Calculated properties

revPBE gives Ge2SiZr [P-4m2] a V/N of 26.0 Å³ per atom. r²SCAN predicts that CrFe3O6 [R3] has a maximum atom-resolved spin moment of 4.040 μB. PBE+D3(BJ) gives ordered W0.25Mo0.75Se2 [Imm2] (+1.6% (010) biaxial strain) (remark: doubtful) an effective mass of electrons of 0.58 m_0. SevenNet-0 (machine-learned potential) predicts that ordered MnP0.5As0.5 [Pmc2_1] (+0.75% (001) biaxial strain) has an elastic strain energy of 0.642 meV atom⁻¹ and a half-trace of the in-plane stress tensor (compression negative) of 1.072 GPa. PBEsol gives Al2Ga [P-3m1] (-2.4% (0001) biaxial strain) (remark: doubtful: the k-mesh, or the interpolation on it, may be too coarse) a half-trace of the in-plane stress tensor (compression negative) of -2.344 GPa. Measurements on BN (F-43m) find a static permittivity of 7 (cubic). PBE gives BN [F-43m] a static relative permittivity of 7.0. PBE+D3 predicts that Bi2O2Se [R-3m] has a minimum optical phonon frequency ω_min at the Γ point (imaginary modes negative) of 38.46 cm-1. PBE+D3(BJ) predicts that Ga5P2As3 [R3m] has an effective mass of electrons of 0.07 m_0. Experiment gives AgAsSe2 (phase not stated) a formation enthalpy of -54.4 kJ/mol (298 K, EMF). PBEsol+D3(BJ) gives AgAsSe2 [R-3m] a formation energy of -0.08 eV/atom. MS2 gives L10 PtZn (-2.4% (001) biaxial strain) a density of states within about 0.2 eV of the Fermi energy of 0.246 states/eV per atom and a mean Fermi velocity ⟨v_F⟩ of 11.15 10⁵ m/s. LDA predicts that GaInO3 [R3c] has a formation energy of -1.95 eV/atom. r²SCAN gives Co2Cu2Ni [P3m1] a density of states within about 0.2 eV of the Fermi energy of 0.702 states/eV per atom, a spin polarisation in the vicinity of the Fermi level of -60.28 % and a maximum atom-resolved spin moment of 1.900 μB. PBEsol predicts that BiCaFeO6Sr [F-43m] (remark: not the ground state) has a crystal density of 6.189 g/cm³, a mean nearest-neighbor separation of 2.090 Å, an a-axis lattice constant of 8.063 Å and an average nearest-neighbor distance at the 12-coordinate Ca site of 2.855 Å. As measured, unstrained O2Si (phase not stated) has a band gap of 9.0 eV (300 K). GLLB-SC predicts that β-quartz O2Si (+1.6% biaxial strain in (10-10), no Poisson relaxation) has a computed band-gap energy of 9.33 eV. r²SCAN predicts that Ba5CFe4O13 [Pm] has a magnetic moment per atom of 0.00 μ_B/atom. MACE-MPA-0 (machine-learned potential) predicts that HfWS3Se [P3m1] (remark: doubtful: it includes the strain energy of another functional's geometry) has a formation energy of -0.95 eV/atom. PBE0@PBE gives ordered WS1.5Se0.5 [P-3m1] (-1.2% (0001) biaxial strain) a computed band-gap energy of 1.79 eV. LDA gives F3Ga2In2N3 [R3] a V/N of 13.1 Å³ per atom. LDA gives ordered Sn0.5Si0.5C [P3m1] a computed band-gap energy of 1.42 eV. PBEsol0 gives ordered AlAs0.5P0.5 [P3m1] (ordering with P3m1 symmetry, 33% of pairs unlike) a computed band-gap energy of 2.59 eV. In the lab, GaSe (P63/mmc) shows a volume of 24.13 Å³/atom (diffraction). r2SCAN+D3(BJ)-ATM gives 3R-GaSe a V/N of 24.7 Å³ per atom. LAK predicts that Ag4In2SnSb [Pmm2] (at 6 GPa) has a V/N of 21.8 Å³ per atom. PBEsol predicts that Cl6KRbTi [F-43m] (ε = +1% along [001], all other strain components zero) has an elastic strain energy of 0.006 meV atom⁻¹ and a uniaxial stress σ (positive in tension) of 0.210 GPa. r²SCAN gives CCa2LaP [P4mm] (pressurized to 4 GPa) (remark: doubtful: the cell's symmetry or starting geometry may have kept it from a lower structure) a dilatation ΔV/V of -11.45 %.